BaPdN (P4₂/mmc)
functional: DFT-PBEsol
remark: without LO-TO splitting
top optical phonon: 728 cm⁻¹

MgCd₂Te₃ (Cmc2₁)
functional: DFT-r2SCAN
remark: without LO-TO splitting
top optical phonon: 248 cm⁻¹

ordered Sr₀.₅Ca₀.₅Se₂ (P2/c)
functional: SevenNet-0 (machine-learned potential)
remark: without LO-TO splitting
top optical phonon: 164 cm⁻¹

GeSe (R3̄m), shear strain of +3.6% between the [11̄00] and [112̄0] directions
functional: DFT (LDA)
remark: without LO-TO splitting
top optical phonon: 254 cm⁻¹
measured: unstrained GeSe (gamma, hexagonal layered, P63mc): highest zone-centre phonon = 269 cm⁻¹ (Raman spectroscopy)